| compound | space group | measured | functional | remark | result |
|---|---|---|---|---|---|
| Ir2Ga2Sn | P-3m1 | - | PET-OMat-S (machine-learned potential) | - | elastic stiffness constant C44 27.86 GPa; Poisson's ratio (Voigt–Reuss–Hill average) 0.382; longitudinal acoustic velocity (polycrystalline average) 4.026 km/s; S-wave velocity of the polycrystalline material 1.758 km/s; Debye temperature from elastic constants 226.1 K |
| BaHfV2O8 | P-3m1 | - | CHGNet 0.3.0 (machine-learned potential) | - | elastic stiffness constant C44 18.10 GPa; Poisson's ratio (Voigt–Reuss–Hill average) 0.326; longitudinal acoustic velocity (polycrystalline average) 4.152 km/s; S-wave velocity of the polycrystalline material 2.108 km/s; Debye temperature from elastic constants 271.6 K |
| tetragonal CrMn2AuN | No. 123 | - | r²SCAN | doubtful | elastic stiffness constant C44 86.70 GPa; Poisson's ratio (Voigt–Reuss–Hill average) 0.253; longitudinal acoustic velocity (polycrystalline average) 5.221 km/s; S-wave velocity of the polycrystalline material 3.001 km/s; Debye temperature from elastic constants 421.0 K |
| tetragonal Pd8CuAg | No. 83 | - | MACE-MPA-0 (machine-learned potential) | - | elastic stiffness constant C44 74.11 GPa; Poisson's ratio (Voigt–Reuss–Hill average) 0.345; longitudinal acoustic velocity (polycrystalline average) 4.273 km/s; S-wave velocity of the polycrystalline material 2.078 km/s; Debye temperature from elastic constants 279.2 K |
| tetragonal Ta8Si | No. 139 | - | MACE-MPA-0 (machine-learned potential) | doubtful: the cell is unstable against strain in DFT | elastic stiffness constant C44 65.85 GPa; Poisson's ratio (Voigt–Reuss–Hill average) 0.400 |
| cubic AuCu | No. 221 | - | LDA | - | elastic stiffness constant C44 93.77 GPa; Poisson's ratio (Voigt–Reuss–Hill average) 0.421 |
| hexagonal Ru2Te | No. 194 | - | SevenNet-l3i5 (machine-learned potential) | - | elastic stiffness constant C44 53.99 GPa; Poisson's ratio (Voigt–Reuss–Hill average) 0.429; longitudinal acoustic velocity (polycrystalline average) 4.302 km/s; S-wave velocity of the polycrystalline material 1.518 km/s; Debye temperature from elastic constants 194.2 K |
| hexagonal Zr6CuTe2 | No. 189 | - | PET-MAD-S 1.6 (machine-learned potential) | - | elastic stiffness constant C44 65.45 GPa; Poisson's ratio (Voigt–Reuss–Hill average) 0.282; longitudinal acoustic velocity (polycrystalline average) 5.053 km/s; S-wave velocity of the polycrystalline material 2.782 km/s; Debye temperature from elastic constants 331.9 K |
| cubic Pt | No. 225 | C44 = 76.5 GPa (fcc), Poisson's ratio = 0.39, longitudinal speed of sound = 3.96 km/s (polycrystal, 293 K), transverse speed of sound = 1.67 km/s (298 K), Debye temperature = 240 K (fcc) | r²SCAN | - | elastic stiffness constant C44 70.57 GPa; Poisson's ratio (Voigt–Reuss–Hill average) 0.399; longitudinal acoustic velocity (polycrystalline average) 4.032 km/s; S-wave velocity of the polycrystalline material 1.655 km/s; Debye temperature from elastic constants 224.1 K |
| rhombohedral BeCu4S5 | No. 160 | - | PET-OMat-S (machine-learned potential) | - | elastic stiffness constant C44 20.13 GPa; Poisson's ratio (Voigt–Reuss–Hill average) 0.389; longitudinal acoustic velocity (polycrystalline average) 5.178 km/s; S-wave velocity of the polycrystalline material 2.207 km/s; Debye temperature from elastic constants 288.9 K |
| CdAl4Sb4Se | R3m | - | SevenNet-0 (machine-learned potential) | - | elastic stiffness constant C44 14.72 GPa; Poisson's ratio (Voigt–Reuss–Hill average) 0.348; longitudinal acoustic velocity (polycrystalline average) 3.983 km/s; S-wave velocity of the polycrystalline material 1.921 km/s; Debye temperature from elastic constants 206.8 K |
| hexagonal MoCu3Co2 | No. 187 | - | MACE-MPA-0 (machine-learned potential) | - | elastic stiffness constant C44 43.94 GPa; Poisson's ratio (Voigt–Reuss–Hill average) 0.366; longitudinal acoustic velocity (polycrystalline average) 5.181 km/s; S-wave velocity of the polycrystalline material 2.384 km/s; Debye temperature from elastic constants 346.2 K |